First-principles data

| Crystal | Space group | System | lab value | Functional | Remark | Result |
|---|---|---|---|---|---|---|
| L12 ZnPt3 | - | - | - | PBEsol | - | bulk resistivity at room temperature 13.5 μΩ-cm |
| zinc-blende ZnO | - | (001)-plane biaxial strain: +2.25% | - | rigid-ion Morse (force field) | - | total energy per atom referenced to zero strain 2.563 meV per atom; mean in-plane stress σ_∥ (positive = tensile) 1.468 GPa |
| antifluorite Li2S | Fm-3m | -3% uniaxial strain along [111] | unstrained Li2S (Fm-3m): volume = 15.62 Å³/atom (diffraction) | PBE | - | atomic volume 15.2 Å³ per atom |
| hcp rhenium | - | (0001)-plane biaxial strain: -2.4% | - | PET-MAD-S 1.6 (machine-learned potential) | without LO-TO splitting | highest Γ-point phonon frequency 140 1/cm |
| delafossite copper indium oxide | - | under 3 GPa | CuInO2 (R-3m) at ambient pressure: volume = 13.60 Å³/atom (diffraction) | PBE | - | atomic volume 13.9 Å³ per atom |
| calcite CaCO3 | R-3c | - | - | PBE+D3 | - | calculated band gap E_g 4.99 eV |
| PbCdSe2 | P-4m2, no. 115 | - | - | r2SCAN | - | crystal density 5.807 g/cm^3; avg. NN distance r_NN 2.750 Å; unit-cell edge length a 4.522 Å; length of lattice vector c 6.679 Å; mean bond length between the Pb site and its 4 nearest neighbours 2.949 Å |
| rock-salt boron phosphide | - | - | - | PET-OMat-S (machine-learned potential) | - | relative energy vs. the sphalerite-type polymorph 1034 meV per atom |
| cubic magnesium silicide | - | -2.25% strain applied along the [110] axis | unstrained Mg2Si (Fm-3m): Debye temperature = 450 K | PBEsol | - | polycrystalline transverse sound velocity 4.699 km s⁻¹; Debye temperature from elastic wave velocities 561.9 K |
| AlScN2 | R-3m, no. 166 | - | - | PBEsol | without LO-TO splitting | highest Γ-point phonon frequency 681 1/cm |
| Mg4Ni3AgSb4 | P-43m | - | - | PBEsol | - | ΔH_f -0.39 eV atom⁻¹ |
| Sr3Ga3SiGe2H3 | R3 | - | - | r2SCAN | doubtful: it includes the strain energy of another functional's geometry | ΔH_f -0.54 eV atom⁻¹ |
| CaMg2Sb2 | P-3m1 | -0.5% biaxial strain in the (0001) plane | - | PET-OMat-S (machine-learned potential) | - | total energy per atom referenced to zero strain 0.412 meV per atom; mean in-plane stress σ_∥ (positive = tensile) -0.462 GPa |
| NbSiAs | P4/nmm, no. 129 | (001)-plane biaxial strain: -3.6% | - | PBEsol | - | strain perpendicular to the (001) plane 2.017 % |
| Mg3Sb2 | P-3m1 | at 2 GPa | Mg3Sb2 (P-3m1) at ambient pressure: longitudinal speed of sound = 3.794 km/s (polycrystal, resonant ultrasound spectroscopy), transverse speed of sound = 1.98 km/s, Debye temperature = 241 K (single crystal, calorimetric, T^3 term of low-temperature heat capacity) | PET-OMAD-S (machine-learned potential) | - | stiffness matrix element C44 22.03 GPa; Hill-averaged Poisson ratio 0.312; speed of sound (longitudinal, polycrystalline) 4.287 km s⁻¹; polycrystalline transverse sound velocity 2.243 km s⁻¹; Debye temperature from elastic wave velocities 256.7 K |
| NbTaC | P3m1, no. 156 | - | - | MACE-MPA-0 (machine-learned potential) | - | ΔH_f -0.58 eV atom⁻¹ |
| gallium phosphide | - | cell parameters taken from AlP | unstrained GaP (F-43m): band gap = 2.26 eV (approximate) | GW (G0W0 from PBE) | - | calculated band gap E_g 2.08 eV |
| half-Heusler PtScSb | - | - | - | r2SCAN | - | atomic volume 21.4 Å³ per atom |
| zinc germanium nitride | R-3m, no. 166 | (0001)-plane biaxial strain: +1% | ZnGeN2 (phase not stated): electron mobility = 17 cm²/(V s) (298 K, Hall mobility, highest among MOCVD films on sapphire, unintentional n-type 2e18-2e19 cm-3) | PBEsol on HSE06 bands + SOC | doubtful | orientation-averaged electron mobility at 300 K 193.3 cm²/(V s); mean electron mobility in the plane of strain at 300 K 209.5 cm²/(V s); electron mobility μ_e normal to the strain plane at 300 K 161.0 cm²/(V s); μ_p at 300 K (isotropic average) 61.89 cm²/(V s); average hole mobility in the strained plane at 300 K 50.30 cm²/(V s); out-of-plane hole mobility at 300 K (normal to the strain plane) 85.08 cm²/(V s) |
| In3La | Pm-3m, no. 221 | +1.5% strain applied along the [110] axis | - | PET-OMAD-S (machine-learned potential) | - | total energy per atom referenced to zero strain 1.129 meV per atom; uniaxial normal stress (compression negative) 0.921 GPa |
| Al2RhIr | P4/mmm, no. 123 | (1+1) SL | - | r2SCAN | - | bulk resistivity at room temperature 5.5 μΩ-cm |
| HfTaCu2 | P-6m2 | - | - | PBEsol | - | atomic volume 15.7 Å³ per atom |
| InSc3N4 | I4/mmm, no. 139 | - | - | PBEsol | - | atomic volume 11.6 Å³ per atom |
| ZnMg3O4 | Pm-3m, no. 221 | - | - | PBEsol+D3(BJ) | - | atomic volume 9.3 Å³ per atom |